## Fr₂AlSb₂ [C2/c], Cd_{Al} defect, 1 out of 6
r²SCAN results
unit cell dimension a: 10.94 angstrom
unit cell dimension b: 15.79 angstrom
lattice parameter c: 7.282 angstrom
mean dopant–neighbour distance over the 4 closest atoms: 2.840 angstrom
relative change in mean atomic volume: 1.202 %

## HfZrAsP [P6̄m2], (112̄0) surface plane, 9.2 Å thick film
HSE results
remark: doubtful: it includes the strain energy of another functional's geometry
surface energy: 1.78 J m⁻²

## KCNS [Pbcm]
r2SCAN+rVV10 results
calculated E_g^dir: 4.500 eV

## RuInO₄ [P2/c], (001) surface plane, 5.2 Å thick film
GGA-PBEsol results
remark: not the ground state
surface energy: 1.14 J m⁻²

## La₂I₅ [P2₁/m], (001) surface plane, 14.7 Å thick film
r²SCAN results
E_vac − E_F: 3.98 eV

## wollastonite-type calcium metagermanate
HSE results
formation energy per atom: -2.40 eV per atom
measured: formation enthalpy -1285.3 kJ/mol (triclinic, 298 K)

## ZnIn₅Te₈ [C2], neutral V_{Te} defect (site 2 of 4), 28-atom supercell, elemental reference states
HSE results
remark: doubtful: it includes the strain energy of another functional's geometry
energy of formation: 0.32 eV

## RuWO₅ [Amm2], N_{O} defect (next to 1 Ru and 2 W), doped with 5% nitrogen, biaxially strained by -0.75% in the ordered crystal's own (100) plane
GGA-PBEsol results
unit cell dimension a: 3.738 angstrom
unit cell dimension b: 3.880 angstrom
lattice parameter c: 12.20 angstrom
mean dopant–neighbour distance over the 3 closest atoms: 1.961 angstrom
relative change in mean atomic volume: 0.050 %

## Mo₂Cr₃C₂ [C2/m]
r²SCAN results
formation energy per atom: 0.02 eV per atom

## L12 Ni₃Fe [Pm3̄m]
optB88-vdW results
density of states N(E) averaged over approximately E_F ± 0.4 eV: 0.870 states/eV per atom
spin polarization ratio near the Fermi energy: -59.46 %
largest local magnetic moment (spin contribution): 2.798 Bohr magnetons
measured: ordered moment 2.97 μB (for Fe, neutron diffraction)

## BaMg₈Al₄ [I4/mmm], neutral V_{Mg} defect (10-fold site), supercell of 52 atoms
r²SCAN results
average nearest-neighbor outward relaxation at the defect site: -0.021 angstrom
largest displacement magnitude among host-lattice atoms: 0.047 angstrom

## PtS₂O₈ [C2/m], vanadium atom occupying a platinum lattice site, 1 out of 4
HSE06+D3(BJ) results
calculated largest gap near E_F: 2.811 eV
calculated HOMO-LUMO gap: 2.811 eV
total magnetic moment per cell: 1 Bohr magnetons
largest local magnetic moment (spin contribution): 1.039 Bohr magnetons

## Mg₂Sc₃Pd₃ [P6₃/mcm], neutral Pd_{Sc} defect, 32-atom supercell, elemental reference states
OFR2 results
remark: doubtful: it includes the strain energy of another functional's geometry
energy of formation: 0.58 eV

## WNi₂ [P6/mmm], (101̄0) surface plane, 3.5 Å thick film
GGA-PBEsol results
density of states N(E) averaged over approximately E_F ± 0.2 eV: 1.303 states/eV per atom
spin polarization ratio near the Fermi energy: -24.87 %
largest local magnetic moment (spin contribution): 0.608 Bohr magnetons

## HfPdCu, film, in (110) orientation,, ~7 Å thick, outermost Cu replaced by Zn
HSE results
calculated bandgap energy: 0.00 eV

## Ag₂HgGeTe₃S [P1]
PET-OMAD-S (machine-learned potential) results
bulk modulus K: 39 GPa

## CoPdNi₂ [P4/mmm], (110) surface plane, 3.6 Å thick film
GGA-PBEsol results
remark: doubtful
spin polarization ratio near the Fermi energy: -72.92 %

## Cr₂MnZnF₈ [C2/m]
PBEsol+DMFT results
remark: not the ground state
maximum long-time d-shell magnetic moment in the paramagnetic phase: 4.922 Bohr magnetons
max. instantaneous d moment: 4.930 Bohr magnetons

## CoPTe [P2₁/c], (110) surface plane, 12.2 Å thick film
OFR2 results
E_vac − E_F: 4.49 eV

## PdMoP₂ [P6₃/mmc], neutral V_{P} defect, 32-atom supercell, elemental reference states
r²SCAN results
energy of formation: 1.73 eV

## pyrite-type SiN₂, As_{Si} defect, 1 out of 8
DSH results
remark: doubtful: a hybrid seldom loses a moment, so this one has probably kept a false state from its start
calculated largest gap near E_F: 2.883 eV
calculated HOMO-LUMO gap: 0.000 eV
total magnetic moment per cell: 0.111 Bohr magnetons
largest local magnetic moment (spin contribution): 0.023 Bohr magnetons

## Ag₅AuSn₂ [Amm2]
PET-OMat-S (machine-learned potential) results
formation energy per atom: 0.00 eV per atom

## Co₅Pt₇ [Cm], Ir_{Co} defect (site 4 of 5), 1 out of 15
LDA results
density of states N(E) averaged over approximately E_F ± 0.4 eV: 1.236 states/eV per atom
spin polarization ratio near the Fermi energy: -34.68 %
total magnetic moment per cell: 30.97 Bohr magnetons
largest local magnetic moment (spin contribution): 1.834 Bohr magnetons

## IrCoGe₂ [Fm3̄m], (110) surface plane, 6.3 Å thick film
HSE results
E_vac − E_F: 4.67 eV